When CNb₂Si in Imm2 is calculated with r2SCAN, the formation energy is -0.29 eV atom⁻¹.
We ran optB88-vdW on pyrochlore Lu2Ti2O7 in Fd-3m and found that its calculated smallest valence-to-conduction band gap at the same k-point is 2.646 eV.
We ran PBEsol on Ag₂B in P6₃/mmc and found that its lowest ω_opt(Γ) (< 0 if imaginary) is 58.56 cm^-1.
We ran SOGGA on AgAuPt₂ in P2/m (+2% biaxial strain in the (001) plane) and found that its lowest ω_opt(Γ) (< 0 if imaginary) is 77.53 cm^-1.
When tetragonal diiron boride (at 4 GPa) is calculated with v2-sregTM, the density of states N(E) averaged over approximately EF ± 0.2 eV is 0.595 states/eV per atom, the spin polarization P close to the Fermi level is -15.82 % and the largest atomic spin magnetic moment is 2.114 μB. In the lab, Fe2B (tetragonal CuAl2-type, I4/mcm) at ambient pressure shows an ordered moment of 1.9 μB (for Fe).
We ran PBEsol on L12 FeNi₃ (+1.2% biaxial strain in the (001) plane) and found that its density of states N(E) averaged over approximately EF ± 0.2 eV is 0.748 states/eV per atom, its mean Fermi speed is 2.959 10⁵ m/s, its spin polarization P close to the Fermi level is -57.85 %, its largest atomic spin magnetic moment is 2.884 μB, its E(ε) − E(0) is 2.654 meV/atom and its direction-averaged in-plane stress σip (positive for tension) is 3.264 GPa. In the lab, unstrained FeNi3 (Pm-3m) shows an ordered moment of 2.97 μB (for Fe, neutron diffraction).
We ran PBEsol on NbRuSi in P6̄m2 and found that its calculated energy band gap is 0.00 eV. Experiment gives NbRuSi (TiFeSi type, oI36, Ima2) a band gap of 0 eV (a metal, no gap).
When CaPbS₂ in R3̄m is calculated with r2SCAN, the volumetric mass density is 5.165 g cm⁻³, the mean nearest-neighbor separation is 2.894 Å, the a is 4.118 Å, the c-axis length is 20.46 Å and the average Ca-site bond length (6 nearest neighbors) is 2.862 Å.